Relaxed structures from a DFT study of vanadium (V, which isn't a vacancy) on Zn's site in ZnS (F-43m)

They can include metastable forms and reference structures, such as a clean host or a free molecule. Learned potentials proposed many of the starting structures, and made any amorphous part.

A periodic cell (S27VZn26, charge +3), relaxed in r2SCAN with forces of up to 0.15 eV/Å left:
54
Lattice="-8.0852 0 8.0852 0 8.0852 8.0852 -8.0852 8.0852 0" pbc="T T T"
Zn -2.785 2.789 0.106
Zn -5.326 5.336 0.084
Zn -5.386 2.706 2.703
Zn -2.703 5.387 2.704
Zn -2.763 0.091 2.764
Zn -0.098 2.782 2.776
Zn -7.998 5.326 2.765
Zn -5.32 8.002 2.764
S -4.04 4.035 4.044
S -6.742 6.746 4.061
S -9.418 9.42 4.061
Zn -5.316 0.092 5.316
Zn -7.99 2.776 5.314
Zn -0.084 5.332 5.324
Zn -2.774 7.996 5.311
Zn -2.699 2.705 5.387
Zn -10.762 5.417 5.41
Zn -5.381 5.385 5.381
Zn -8.081 8.087 5.426
Zn -5.413 10.769 5.41
S -6.748 4.057 6.75
S -9.43 6.741 6.741
S -4.059 6.746 6.744
S -6.739 9.431 6.739
S -9.422 12.11 6.748
S -12.109 9.418 6.751
Zn -5.308 2.781 7.987
Zn -2.759 5.333 8.001
Zn -8.084 5.433 8.084
Zn -10.744 8.088 8.09
Zn -5.427 8.088 8.08
Zn -8.085 10.751 8.085
V -8.073 16.123 8.089
S -14.925 9.342 9.322
S -9.419 4.059 9.421
S -12.109 6.745 9.428
S -6.739 6.741 9.431
S -9.429 9.431 9.43
S -4.061 9.42 9.422
S -6.745 12.108 9.423
S -9.383 14.889 9.376
S -12.124 12.129 9.451
Zn -8.089 8.089 10.743
Zn -5.41 5.415 10.76
Zn -10.761 10.766 10.758
S -9.425 6.746 12.111
S -6.749 9.419 12.112
S -12.131 9.458 12.128
S -14.806 12.129 12.13
S -9.454 12.125 12.129
S -12.125 14.808 12.126
S -12.131 12.129 14.805
S -9.315 9.33 14.941
S -14.875 14.89 14.878

A periodic cell (S27VZn26, charge +1, atomic moments summing to 1.8 μB), relaxed in r2SCAN with forces of up to 0.17 eV/Å left:
54
Lattice="-8.0852 0 8.0852 0 8.0852 8.0852 -8.0852 8.0852 0" pbc="T T T"
Zn -2.713 2.722 0.036
Zn -5.349 5.364 0.032
Zn -2.726 0.046 2.725
Zn -5.391 2.705 2.697
Zn -0.035 2.726 2.713
Zn -8.055 5.362 2.736
Zn -2.699 5.396 2.698
Zn -5.366 8.07 2.721
S -4.038 4.037 4.04
S -6.737 6.739 4.05
S -9.43 9.434 4.05
Zn -5.359 0.047 5.358
Zn -8.048 2.722 5.376
Zn -2.697 2.704 5.391
Zn -10.773 5.401 5.398
Zn -5.384 5.391 5.383
Zn -0.031 5.367 5.35
Zn -8.084 8.093 5.398
Zn -2.719 8.068 5.37
Zn -5.394 10.773 5.396
S -6.741 4.06 6.74
S -9.429 6.737 6.735
S -4.051 6.738 6.737
S -12.118 9.429 6.744
S -6.74 9.433 6.74
S -9.427 12.126 6.74
Zn -5.373 2.728 8.044
Zn -8.089 5.41 8.089
Zn -2.733 5.365 8.052
Zn -10.767 8.087 8.085
Zn -5.399 8.094 8.082
Zn -8.089 10.776 8.088
V -8.079 16.132 8.089
S -9.433 4.051 9.434
S -12.122 6.744 9.436
S -6.733 6.738 9.43
S -14.829 9.43 9.422
S -9.433 9.429 9.435
S -4.051 9.432 9.432
S -12.136 12.12 9.437
S -6.74 12.125 9.43
S -9.446 14.81 9.446
Zn -5.4 5.402 10.773
Zn -8.086 8.087 10.767
Zn -10.773 10.783 10.772
S -9.435 6.744 12.124
S -12.121 9.443 12.126
S -6.743 9.429 12.119
S -14.814 12.116 12.125
S -9.437 12.117 12.14
S -12.128 14.817 12.129
S -9.419 9.424 14.838
S -12.12 12.116 14.816
S -14.805 14.809 14.81

A periodic cell (S27VZn26, charge -1, atomic moments summing to 3 μB), relaxed in r2SCAN with forces of up to 0.13 eV/Å left:
54
Lattice="-8.0852 0 8.0852 0 8.0852 8.0852 -8.0852 8.0852 0" pbc="T T T"
Zn -5.382 8.088 2.705
S -4.041 4.033 4.043
S -6.731 6.721 4.044
S -9.431 9.423 4.039
Zn -5.395 5.386 5.396
Zn -8.08 8.084 5.381
Zn -10.783 10.768 5.388
S -6.737 4.03 6.741
S -9.433 6.732 6.738
S -4.039 6.723 6.732
S -12.133 9.423 6.74
S -6.734 9.425 6.738
S -9.439 12.111 6.732
V -8.082 0.149 8.091
Zn -8.086 5.386 8.085
Zn -10.79 8.083 8.089
Zn -5.379 8.083 8.081
Zn -13.47 10.79 8.106
Zn -8.086 10.786 8.085
Zn -10.759 13.49 8.099
S -9.43 4.03 9.432
S -12.129 6.722 9.439
S -6.736 6.731 9.433
S -9.434 9.424 9.435
S -4.035 9.424 9.431
S -12.111 12.137 9.434
S -6.73 12.11 9.439
S -9.432 14.796 9.437
S -14.73 9.502 9.53
Zn -10.775 5.387 10.773
Zn -8.09 8.083 10.789
Zn -16.153 10.79 10.786
Zn -10.787 10.785 10.787
Zn -5.387 10.768 10.782
Zn -13.472 13.468 10.783
Zn -8.096 13.487 10.761
Zn -10.763 16.142 10.762
S -9.437 6.721 12.127
S -12.126 9.438 12.129
S -6.739 9.424 12.133
S -14.82 12.136 12.142
S -9.433 12.135 12.114
S -12.126 14.817 12.129
Zn -10.787 8.09 13.465
Zn -13.469 10.786 13.468
Zn -8.104 10.79 13.471
Zn -16.159 13.487 13.493
Zn -10.783 13.465 13.473
Zn -13.494 16.141 13.492
S -9.52 9.498 14.733
S -12.143 12.135 14.823
S -14.824 14.796 14.819
Zn -10.782 10.789 16.149
Zn -13.497 13.49 16.156

A periodic cell (S27VZn26, charge -3), relaxed in r2SCAN with forces of up to 0.15 eV/Å left:
54
Lattice="-8.0852 0 8.0852 0 8.0852 8.0852 -8.0852 8.0852 0" pbc="T T T"
S -4.068 4.049 4.015
S -6.749 6.754 3.994
S -9.465 9.429 4.023
Zn -2.719 2.705 5.37
Zn -8.078 2.774 5.351
Zn -5.404 5.437 5.364
Zn -8.087 8.093 5.355
Zn -1.894 7.353 6.202
S -6.718 4.07 6.722
S -9.443 6.742 6.729
S -12.152 9.426 6.706
S -6.738 9.424 6.725
S -9.45 12.084 6.728
S -4.114 6.647 6.797
Zn -10.812 2.769 8.087
Zn -8.088 5.386 8.08
Zn -10.815 8.096 8.085
Zn -5.375 8.078 8.069
Zn -13.52 10.739 8.104
Zn -8.091 10.785 8.079
Zn -10.781 13.437 8.162
S -14.925 9.386 9.335
S -9.432 14.864 9.334
S -6.743 6.741 9.428
S -12.178 6.755 9.418
S -9.445 9.427 9.433
S -4.049 9.445 9.424
S -6.755 12.145 9.413
S -9.447 4.071 9.45
S -12.162 12.064 9.46
Zn -16.156 10.742 10.738
Zn -5.42 10.783 10.748
Zn -8.176 13.549 10.701
Zn -10.754 16.102 10.724
Zn -10.806 5.439 10.761
Zn -8.103 8.077 10.797
Zn -13.491 8.223 10.765
Zn -13.485 13.456 10.775
Zn -10.859 10.72 10.857
S -9.377 6.65 12.056
S -6.744 9.445 12.119
S -14.803 12.069 12.098
S -9.467 12.168 12.068
S -12.145 14.834 12.106
S -12.086 9.331 12.179
Zn -13.405 10.727 13.401
Zn -16.112 13.44 13.479
Zn -10.799 13.471 13.454
Zn -13.533 16.097 13.499
S -9.563 9.708 14.684
S -12.181 12.169 14.794
S -14.931 14.867 14.821
V -8.34 8.195 15.923
Zn -13.555 13.553 16.073

A periodic cell (S27VZn26, charge -3, atomic moments summing to 2.8 μB), relaxed in r2SCAN with forces of up to 0.16 eV/Å left:
54
Lattice="-8.0852 0 8.0852 0 8.0852 8.0852 -8.0852 8.0852 0" pbc="T T T"
Zn -5.338 8.05 2.748
Zn -8.084 10.723 2.666
S -4.041 4.035 4.043
S -6.741 6.706 4.05
S -9.443 9.42 4.061
Zn -2.747 8.055 5.337
Zn -5.409 5.374 5.408
Zn -8.08 8.08 5.384
Zn -10.773 10.787 5.399
S -6.745 4.027 6.744
S -9.436 6.725 6.734
S -4.049 6.707 6.739
S -12.113 9.421 6.729
S -6.735 9.434 6.737
S -9.432 12.141 6.739
V -8.082 0.325 8.088
Zn -8.086 5.387 8.085
Zn -10.786 8.081 8.089
Zn -5.383 8.081 8.08
Zn -13.52 10.718 8.085
Zn -2.646 10.714 8.088
Zn -8.086 10.799 8.085
Zn -10.747 13.512 8.132
S -9.421 4.026 9.431
S -12.12 6.707 9.43
S -6.735 6.727 9.435
S -9.435 9.433 9.435
S -4.057 9.421 9.443
S -12.135 12.125 9.406
S -6.738 12.141 9.432
S -9.41 14.863 9.412
S -14.669 9.462 9.596
Zn -8.133 13.511 10.747
Zn -10.751 16.149 10.75
Zn -10.761 5.374 10.761
Zn -8.091 8.08 10.786
Zn -10.785 10.813 10.783
Zn -5.398 10.787 10.77
Zn -13.469 13.458 10.784
S -9.43 6.707 12.122
S -6.726 9.42 12.11
S -12.128 9.467 12.127
S -14.842 12.128 12.127
S -9.411 12.124 12.132
S -12.127 14.819 12.129
Zn -8.084 10.719 13.51
Zn -13.468 10.812 13.474
Zn -16.123 13.514 13.509
Zn -10.787 13.453 13.47
Zn -13.506 16.15 13.505
S -9.582 9.458 14.664
S -14.843 14.862 14.846
S -12.117 12.12 14.851
Zn -13.507 13.509 16.123

A periodic cell (S27VZn26, charge -2, atomic moments summing to 3.4 μB), relaxed in r2SCAN with forces of up to 0.16 eV/Å left:
54
Lattice="-8.0852 0 8.0852 0 8.0852 8.0852 -8.0852 8.0852 0" pbc="T T T"
Zn -5.349 8.066 2.736
Zn -8.076 10.728 2.672
S -4.042 4.033 4.043
S -6.738 6.712 4.051
S -9.445 9.422 4.056
Zn -2.735 8.071 5.349
Zn -5.408 5.376 5.408
Zn -8.084 8.084 5.38
Zn -10.772 10.785 5.399
S -6.742 4.023 6.743
S -9.433 6.728 6.738
S -4.05 6.713 6.738
S -12.116 9.423 6.727
S -6.735 9.429 6.738
S -9.432 12.138 6.738
V -8.083 0.278 8.09
Zn -8.086 5.379 8.084
Zn -10.791 8.085 8.086
Zn -5.38 8.084 8.085
Zn -13.507 10.727 8.094
Zn -2.658 10.725 8.078
Zn -8.086 10.8 8.085
Zn -10.751 13.509 8.13
S -9.423 4.024 9.432
S -12.119 6.712 9.432
S -6.739 6.727 9.431
S -9.433 9.429 9.434
S -4.052 9.424 9.444
S -12.133 12.126 9.414
S -6.738 12.138 9.433
S -9.419 14.847 9.421
S -14.683 9.466 9.578
Zn -10.762 5.375 10.762
Zn -8.086 8.084 10.79
Zn -10.786 10.809 10.784
Zn -5.399 10.785 10.769
Zn -13.469 13.463 10.786
Zn -8.13 13.508 10.751
Zn -10.752 16.145 10.75
S -9.432 6.713 12.121
S -6.725 9.423 12.115
S -12.127 9.463 12.128
S -14.836 12.128 12.125
S -9.417 12.124 12.132
S -12.127 14.818 12.129
Zn -8.093 10.727 13.502
Zn -13.469 10.809 13.472
Zn -16.125 13.511 13.505
Zn -10.787 13.459 13.469
Zn -13.506 16.145 13.504
S -9.565 9.463 14.684
S -12.119 12.122 14.842
S -14.835 14.848 14.837
Zn -13.504 13.507 16.125

A periodic cell (S27VZn26, atomic moments summing to 2.5 μB), relaxed in r2SCAN with forces of up to 0.20 eV/Å left:
54
Lattice="-8.0852 0 8.0852 0 8.0852 8.0852 -8.0852 8.0852 0" pbc="T T T"
Zn -5.388 5.394 0.006
Zn -2.7 -0.001 2.7
Zn -5.389 2.697 2.696
Zn -8.078 5.394 2.697
Zn -2.686 5.372 2.688
Zn -5.344 8.052 2.742
Zn -8.074 10.793 2.721
S -4.039 4.032 4.045
S -9.431 9.427 4.045
S -6.734 6.721 4.06
Zn -2.746 8.05 5.338
Zn -10.78 5.397 5.391
Zn -5.396 5.372 5.399
Zn -13.469 8.085 5.387
Zn -8.084 8.089 5.392
Zn -10.777 10.783 5.393
Zn -5.393 10.783 5.394
S -6.745 4.016 6.745
S -9.429 6.731 6.741
S -4.051 6.72 6.738
S -12.124 9.428 6.74
S -6.737 9.428 6.742
S -9.433 12.127 6.739
V -8.103 0.121 8.068
Zn -8.085 5.389 8.086
Zn -2.692 5.397 8.09
Zn -10.778 8.088 8.086
Zn -5.389 8.087 8.085
Zn -13.452 10.793 8.096
Zn -8.085 10.788 8.084
Zn -2.729 10.802 8.078
S -9.423 4.016 9.427
S -12.111 6.722 9.437
S -6.739 6.733 9.432
S -9.429 9.429 9.432
S -4.043 9.427 9.434
S -12.118 12.133 9.442
S -6.734 12.121 9.436
S -9.434 14.811 9.449
S -14.729 9.45 9.527
Zn -5.39 5.398 10.778
Zn -8.087 8.088 10.78
Zn -10.776 10.783 10.778
S -9.431 6.719 12.119
S -12.129 9.448 12.127
S -6.736 9.426 12.127
S -14.812 12.136 12.137
S -9.441 12.14 12.116
S -12.127 14.82 12.129
Zn -8.092 10.801 13.439
Zn -16.166 13.482 13.479
S -9.547 9.482 14.708
S -12.14 12.139 14.814
S -14.807 14.812 14.822

A periodic cell (S27VZn26, charge +2, atomic moments summing to 0.9 μB), relaxed in r2SCAN:
54
Lattice="-8.0852 0 8.0852 0 8.0852 8.0852 -8.0852 8.0852 0" pbc="T T T"
Zn -2.737 2.749 0.062
Zn -5.335 5.342 0.056
Zn -2.746 0.073 2.745
Zn -5.391 2.71 2.698
Zn -0.063 2.755 2.744
Zn -8.035 5.353 2.742
Zn -2.7 5.395 2.697
Zn -5.341 8.032 2.747
S -4.044 4.045 4.038
S -6.746 6.742 4.051
S -9.423 9.432 4.053
Zn -5.343 0.074 5.334
Zn -8.029 2.752 5.338
Zn -0.054 5.357 5.34
Zn -2.749 8.031 5.333
Zn -2.7 2.711 5.381
Zn -10.769 5.415 5.404
Zn -5.389 5.393 5.381
Zn -8.083 8.094 5.412
Zn -5.403 10.773 5.403
S -6.753 4.059 6.738
S -9.434 6.747 6.737
S -4.057 6.745 6.738
S -12.117 9.43 6.74
S -6.742 9.436 6.738
S -9.424 12.12 6.735
Zn -5.355 2.748 8.015
Zn -2.752 5.344 8.019
Zn -8.089 5.431 8.081
Zn -10.762 8.093 8.086
Zn -5.416 8.097 8.078
Zn -8.086 10.77 8.083
V -8.084 16.142 8.086
S -9.422 4.058 9.428
S -12.119 6.744 9.429
S -6.742 6.748 9.425
S -14.854 9.376 9.364
S -9.434 9.436 9.425
S -4.056 9.43 9.426
S -12.14 12.124 9.436
S -6.747 12.122 9.43
S -9.442 14.866 9.38
Zn -8.093 8.096 10.748
Zn -5.411 5.416 10.755
Zn -10.774 10.776 10.757
S -9.425 6.745 12.114
S -6.752 9.431 12.113
S -12.127 9.454 12.125
S -14.808 12.128 12.125
S -9.454 12.125 12.126
S -12.131 14.813 12.123
S -12.12 12.12 14.807
S -9.401 9.37 14.893
S -14.818 14.866 14.869

A periodic cell (S64VZn63, charge +1, atomic moments summing to 1.8 μB), relaxed in r2SCAN:
128
Lattice="-10.7802 0 10.7802 0 10.7802 10.7802 -10.7802 10.7802 0" pbc="T T T"
Zn -2.718 2.727 0.03
Zn -5.389 5.389 0.01
Zn -8.048 8.059 0.028
Zn -2.726 0.035 2.726
Zn -5.396 2.702 2.7
Zn -0.029 2.729 2.718
Zn -8.081 5.387 2.699
Zn -2.701 5.401 2.7
Zn -10.749 8.057 2.731
Zn -5.385 8.083 2.7
Zn -8.058 10.766 2.721
S -4.041 4.042 4.041
S -6.738 6.738 4.041
S -9.431 9.439 4.046
S -12.122 12.126 4.045
Zn -5.389 0.011 5.389
Zn -8.08 2.702 5.384
Zn -2.699 2.702 5.395
Zn -10.77 5.389 5.39
Zn -5.389 5.393 5.389
Zn -0.01 5.39 5.39
Zn -13.473 8.089 5.397
Zn -8.079 8.082 5.395
Zn -2.7 8.083 5.385
Zn -10.779 10.783 5.407
Zn -5.389 10.771 5.39
Zn -8.087 13.475 5.397
S -6.737 4.042 6.737
S -9.433 6.74 6.739
S -4.04 6.738 6.738
S -12.128 9.433 6.738
S -6.74 9.432 6.74
S -14.82 12.128 6.739
S -9.431 12.129 6.74
S -12.129 14.819 6.74
Zn -0.028 8.06 8.048
Zn -8.052 0.035 8.051
Zn -10.749 2.727 8.062
Zn -5.384 2.702 8.08
Zn -13.473 5.397 8.086
Zn -8.079 5.4 8.078
Zn -2.698 5.387 8.081
Zn -16.163 8.088 8.087
Zn -10.778 8.091 8.087
Zn -5.396 8.082 8.079
Zn -13.473 10.784 8.087
Zn -8.088 10.78 8.088
Zn -2.72 10.764 8.06
Zn -10.782 13.474 8.088
Zn -5.396 13.475 8.087
Zn -8.087 16.164 8.088
S -9.437 4.054 9.437
S -12.13 6.741 9.43
S -6.738 6.739 9.433
S -14.821 9.432 9.432
S -9.433 9.432 9.433
S -4.046 9.439 9.432
S -17.513 12.124 9.438
S -12.127 12.127 9.433
S -6.74 12.129 9.431
S -14.819 14.82 9.431
S -9.432 14.822 9.433
S -12.123 17.518 9.435
Zn -8.06 2.73 10.747
Zn -2.73 8.059 10.748
Zn -10.782 5.418 10.781
Zn -5.389 5.39 10.77
Zn -13.473 8.09 10.783
Zn -8.087 8.091 10.778
Zn -16.151 10.781 10.782
Zn -10.78 10.782 10.78
Zn -5.408 10.783 10.779
Zn -13.472 13.474 10.777
Zn -8.089 13.474 10.782
Zn -10.78 16.158 10.78
V -10.778 21.549 10.783
S -12.124 4.051 12.124
S -14.822 6.74 12.128
S -9.43 6.741 12.13
S -17.515 9.439 12.128
S -12.127 9.432 12.127
S -6.738 9.432 12.128
S -20.224 12.121 12.113
S -14.819 12.129 12.129
S -9.432 12.127 12.127
S -4.045 12.126 12.123
S -17.519 14.82 12.128
S -12.127 14.821 12.128
S -6.74 14.819 12.129
S -14.822 17.518 12.129
S -9.434 17.518 12.124
S -12.122 20.219 12.122
Zn -8.086 5.397 13.473
Zn -10.783 8.09 13.473
Zn -5.397 8.089 13.473
Zn -13.472 10.779 13.472
Zn -8.087 10.784 13.472
Zn -16.163 13.476 13.473
Zn -10.778 13.474 13.472
Zn -13.472 16.165 13.472
S -12.127 6.739 14.822
S -14.82 9.431 14.82
S -9.431 9.432 14.821
S -17.517 12.131 14.823
S -12.129 12.129 14.82
S -6.739 12.128 14.822
S -20.21 14.821 14.821
S -14.822 14.823 14.823
S -9.43 14.82 14.82
S -17.517 17.517 14.822
S -12.129 17.517 14.823
S -14.821 20.211 14.821
Zn -8.087 8.089 16.162
Zn -10.783 10.781 16.151
Zn -13.473 13.476 16.164
Zn -16.17 16.172 16.17
S -12.127 9.439 17.516
S -14.821 12.13 17.519
S -9.438 12.124 17.514
S -17.517 14.822 17.518
S -12.127 14.819 17.521
S -20.21 17.517 17.517
S -14.822 17.516 17.518
S -17.518 20.211 17.518
S -12.112 12.118 20.228
S -14.82 14.82 20.212
S -17.517 17.517 20.211
S -20.216 20.221 20.218

A periodic cell (S64VZn63, charge -1, atomic moments summing to 3 μB), relaxed in r2SCAN:
128
Lattice="-10.7802 0 10.7802 0 10.7802 10.7802 -10.7802 10.7802 0" pbc="T T T"
S -4.043 4.041 4.043
S -6.738 6.735 4.043
S -9.43 9.425 4.043
S -12.129 12.127 4.039
Zn -5.39 5.392 5.39
Zn -8.09 8.09 5.387
Zn -10.778 10.781 5.376
Zn -13.471 13.47 5.385
S -6.737 4.041 6.738
S -9.432 6.734 6.735
S -4.042 6.735 6.738
S -12.126 9.433 6.737
S -6.734 9.429 6.735
S -14.824 12.126 6.737
S -9.433 12.125 6.737
S -12.127 14.822 6.735
Zn -8.088 5.389 8.088
Zn -10.781 8.083 8.081
Zn -5.386 8.09 8.091
Zn -13.477 10.78 8.083
Zn -8.081 10.781 8.082
Zn -16.177 13.469 8.091
Zn -10.778 13.479 8.083
Zn -13.471 16.174 8.09
S -9.43 4.044 9.431
S -12.128 6.738 9.433
S -6.734 6.734 9.433
S -14.824 9.433 9.434
S -9.432 9.431 9.433
S -4.041 9.426 9.431
S -17.523 12.127 9.432
S -12.127 12.127 9.433
S -6.736 12.125 9.434
S -14.826 14.822 9.433
S -9.433 14.824 9.434
S -12.132 17.514 9.429
V -10.778 0.167 10.784
Zn -10.78 5.383 10.78
Zn -13.479 8.083 10.78
Zn -8.081 8.083 10.781
Zn -16.185 10.781 10.782
Zn -10.78 10.781 10.78
Zn -5.376 10.781 10.779
Zn -18.862 13.486 10.796
Zn -13.478 13.479 10.782
Zn -8.083 13.479 10.778
Zn -16.166 16.176 10.789
Zn -10.781 16.186 10.78
Zn -13.457 18.88 10.797
S -12.13 4.044 12.131
S -14.826 6.734 12.128
S -9.433 6.737 12.128
S -17.519 9.426 12.13
S -12.128 9.431 12.129
S -6.736 9.433 12.127
S -14.823 12.125 12.127
S -9.433 12.127 12.128
S -4.037 12.127 12.129
S -17.501 14.838 12.134
S -12.127 14.824 12.128
S -6.734 14.822 12.128
S -14.826 17.514 12.128
S -9.429 17.514 12.132
S -12.118 20.194 12.121
S -20.118 12.201 12.225
Zn -13.449 21.534 13.449
Zn -13.473 5.39 13.472
Zn -16.175 8.09 13.47
Zn -10.78 8.083 13.479
Zn -18.848 10.787 13.494
Zn -13.479 10.781 13.479
Zn -8.083 10.78 13.477
Zn -21.546 13.486 13.48
Zn -16.172 13.478 13.479
Zn -10.782 13.479 13.478
Zn -5.384 13.469 13.47
Zn -18.862 16.171 13.479
Zn -13.477 16.179 13.477
Zn -8.091 16.175 13.47
Zn -16.165 18.865 13.475
Zn -10.796 18.878 13.459
S -12.128 6.734 14.826
S -14.826 9.429 14.826
S -9.434 9.433 14.825
S -17.497 12.138 14.844
S -12.127 12.125 14.824
S -6.736 12.126 14.824
S -20.207 14.838 14.84
S -14.821 14.826 14.822
S -9.433 14.822 14.826
S -17.515 17.522 14.825
S -12.128 17.513 14.827
S -14.822 20.215 14.823
Zn -13.471 8.09 16.174
Zn -16.17 10.789 16.171
Zn -10.782 10.781 16.185
Zn -18.861 13.478 16.169
Zn -13.479 13.478 16.172
Zn -8.09 13.47 16.176
Zn -21.552 16.176 16.175
Zn -16.17 16.172 16.171
Zn -10.789 16.175 16.167
Zn -18.866 18.865 16.176
Zn -13.475 18.864 16.165
Zn -16.171 21.555 16.17
S -12.131 9.425 17.518
S -14.843 12.138 17.498
S -9.431 12.128 17.522
S -17.519 14.826 17.52
S -12.133 14.837 17.503
S -20.213 17.514 17.515
S -14.825 17.522 17.517
S -17.518 20.215 17.519
Zn -13.492 10.788 18.848
Zn -16.169 13.478 18.862
Zn -10.796 13.485 18.862
Zn -18.864 16.179 18.864
Zn -13.479 16.17 18.862
Zn -21.546 18.878 18.882
Zn -16.177 18.864 18.866
Zn -18.893 21.534 18.892
S -12.219 12.197 20.12
S -14.838 14.837 20.208
S -17.515 17.514 20.213
S -20.223 20.194 20.22
Zn -13.478 13.484 21.544
Zn -18.885 18.88 21.544
Zn -16.175 16.176 21.552

A periodic cell (S64VZn63, atomic moments summing to 2.5 μB), relaxed in r2SCAN:
128
Lattice="-10.7802 0 10.7802 0 10.7802 10.7802 -10.7802 10.7802 0" pbc="T T T"
Zn -8.086 8.088 0.003
Zn -5.391 2.694 2.695
Zn -2.69 5.381 2.691
Zn -10.777 8.087 2.694
Zn -5.384 8.077 2.695
Zn -8.038 10.755 2.743
S -4.04 4.037 4.042
S -6.736 6.731 4.044
S -12.126 12.124 4.041
S -9.428 9.424 4.054
Zn -5.39 0.001 5.39
Zn -8.084 2.694 5.389
Zn -5.389 5.386 5.391
Zn -13.473 8.086 5.389
Zn -8.085 8.077 5.396
Zn -2.694 8.077 5.385
Zn -10.779 10.78 5.391
Zn -5.392 10.773 5.388
Zn -13.474 13.474 5.391
Zn -8.082 13.474 5.395
Zn -10.778 16.173 5.394
S -6.738 4.037 6.74
S -9.433 6.727 6.742
S -4.042 6.731 6.738
S -12.126 9.429 6.739
S -6.737 9.426 6.739
S -14.822 12.124 6.739
S -9.432 12.124 6.739
S -12.126 14.82 6.738
Zn -2.751 10.752 8.029
Zn -13.478 5.398 8.083
Zn -8.089 5.381 8.09
Zn -16.171 8.086 8.087
Zn -10.779 8.083 8.085
Zn -5.395 8.077 8.086
Zn -13.475 10.779 8.086
Zn -8.085 10.779 8.085
Zn -16.17 13.474 8.086
Zn -10.78 13.475 8.086
Zn -5.397 13.475 8.081
Zn -13.473 16.169 8.087
Zn -8.087 16.173 8.087
S -9.437 4.022 9.437
S -12.126 6.733 9.434
S -6.74 6.728 9.434
S -14.821 9.429 9.434
S -9.432 9.429 9.433
S -4.049 9.423 9.431
S -17.519 12.124 9.435
S -12.127 12.124 9.433
S -6.737 12.124 9.433
S -14.823 14.82 9.434
S -9.433 14.82 9.434
S -12.128 17.519 9.433
V -10.817 0.134 10.745
Zn -10.781 5.386 10.78
Zn -13.475 8.083 10.781
Zn -8.085 8.083 10.779
Zn -16.17 10.779 10.781
Zn -10.78 10.78 10.78
Zn -5.391 10.78 10.779
Zn -18.849 13.479 10.797
Zn -13.474 13.475 10.78
Zn -8.086 13.475 10.78
Zn -2.731 13.498 10.77
Zn -16.166 16.172 10.782
Zn -10.781 16.172 10.78
Zn -5.398 16.176 10.778
Zn -13.468 18.873 10.787
S -12.123 4.022 12.124
S -14.819 6.727 12.127
S -9.435 6.733 12.126
S -17.507 9.424 12.133
S -12.127 9.429 12.128
S -6.739 9.43 12.126
S -14.822 12.124 12.128
S -9.433 12.124 12.127
S -4.041 12.125 12.127
S -17.509 14.828 12.135
S -12.127 14.821 12.128
S -6.736 14.819 12.127
S -14.82 17.519 12.127
S -9.431 17.513 12.13
S -12.112 20.214 12.128
S -20.136 12.127 12.204
Zn -8.084 5.395 13.476
Zn -10.782 8.084 13.475
Zn -5.39 8.086 13.473
Zn -13.476 10.779 13.475
Zn -8.086 10.779 13.475
Zn -21.543 13.479 13.492
Zn -16.166 13.474 13.478
Zn -10.78 13.475 13.474
Zn -13.473 16.173 13.474
Zn -8.085 16.168 13.475
Zn -13.472 21.551 13.473
S -12.126 6.728 14.82
S -14.821 9.426 14.823
S -9.435 9.43 14.822
S -17.499 12.132 14.842
S -12.127 12.124 14.822
S -6.738 12.124 14.822
S -20.205 14.828 14.831
S -14.822 14.827 14.82
S -9.434 14.819 14.824
S -17.517 17.52 14.823
S -12.127 17.52 14.82
S -14.823 20.212 14.823
Zn -8.087 8.086 16.17
Zn -10.782 10.78 16.169
Zn -13.479 13.475 16.163
Zn -16.171 16.172 16.17
Zn -10.782 16.176 16.162
S -12.129 9.423 17.512
S -14.847 12.133 17.494
S -9.433 12.124 17.518
S -17.521 14.827 17.519
S -12.139 14.838 17.5
S -20.214 17.52 17.521
S -14.825 17.52 17.516
S -17.518 20.212 17.518
Zn -10.789 13.498 18.828
Zn -21.554 18.873 18.873
Zn -18.867 21.551 18.869
S -12.244 12.186 20.095
S -14.841 14.837 20.201
S -17.521 17.52 20.214
S -20.213 20.215 20.229
